Simulation summary

LDA gives InOSr3 (No. 221) a volume of 26 Å³ per atom.

PBEsol gives AgF6IrRb2 (No. 225) a volume of 17 Å³ per atom.

PBEsol gives Bi2KRbSr2 (No. 99) a volume of 45 Å³ per atom.

LAK gives GaLiPtZr (No. 216) (ε_biax = +3% in the (001) plane) a volume of 17 Å³ per atom.

sX-LDA predicts that ClNa2O6Sc (No. 148) has a volume of 9 Å³ per atom.

PBEsol gives Cu4GaSc (No. 65) a volume of 14 Å³ per atom.

SevenNet-l3i5 (machine-learned potential) gives Co2CrIn Heusler alloy a volume of 13 Å³ per atom.

SevenNet-0 (machine-learned potential) predicts that Ba2F2OSe2V2 (No. 139) (remark: not the ground state) has a volume of 21 Å³ per atom.

r2SCAN gives AlN2RuTa2 (No. 129) a volume of 13 Å³ per atom.

AM05 gives Cl2HNa (No. 58) a volume of 22 Å³ per atom.

MACE-MPA-0 (machine-learned potential) predicts that InLaO3 (No. 167) has a volume of 14 Å³ per atom. As measured, InLaO3 (Pnma) has a volume of 13.97 Å³/atom (295 K, diffraction).

HISS gives CdCu2S2SnTe2 (No. 42) a volume of 25 Å³ per atom.